First-principles data

- tetragonal gadolinium copper oxide (Gd₂CuO₄) (I4/mmm), -1.6% uniaxial strain along [100]: MACE-MPA-0 (machine-learned potential) mean atomic volume 12.9 A^3/atom; vs measured: unstrained Gd2CuO4 (I4/mmm): volume 12.75 Å³/atom (diffraction)
- rhombohedral indium trifluoride (InF₃) (R3̄c), -1% biaxial strain in the (0001) plane: DFT (PBEsol) (remark: doubtful: the pseudopotential, basis or grid may have caused an error) mean atomic volume 14.7 A^3/atom; vs measured: unstrained InF3 (R-3c): volume 15.19 Å³/atom (diffraction)
- monoclinic C₆H₄N₂O₄ (P2₁/c), at 4.5 GPa: r²SCAN+D4 mean atomic volume 8.6 A^3/atom; vs measured: C6H4N2O4 (P21/c) at ambient pressure: volume 10.42 Å³/atom (diffraction)
- trigonal BaBe₂ZnB₂O₆F₂ (P3̄), at 8 GPa: SevenNet-l3i5 (machine-learned potential) mean atomic volume 9.7 A^3/atom
- NaAgGa2Te4 (I-42m): HSE06 hybrid DFT mean atomic volume 32.4 A^3/atom
- tetragonal Sc₂Hf₂CoIrCu₂ (P4̄m2), +1.5% biaxial strain in the (100) plane: DFT (PBEsol) mean atomic volume 16.3 A^3/atom
- hexagonal SrPtSb (P6₃/mmc): r2SCAN meta-GGA mean atomic volume 27.1 A^3/atom
- tetragonal Rb₂ZrClBr₅ (I4mm): r2SCAN meta-GGA mean atomic volume 33.9 A^3/atom
- tetragonal KAlSe₂ (I4/mcm), -1.2% biaxial strain in the (001) plane: MACE-MPA-0 (machine-learned potential) mean atomic volume 26.5 A^3/atom
- WSeBr2I2 (P1): r²SCAN+rVV10 mean atomic volume 33.9 A^3/atom
- orthorhombic Cu₂CdSiTe₄ (Aem2): PET-MAD-S 1.6 (machine-learned potential) mean atomic volume 28.3 A^3/atom
- tetragonal La₃Ni₂S₆ (I4/mmm), +1.2% biaxial strain in the (001) plane: PET-OMat-S (machine-learned potential) mean atomic volume 22.1 A^3/atom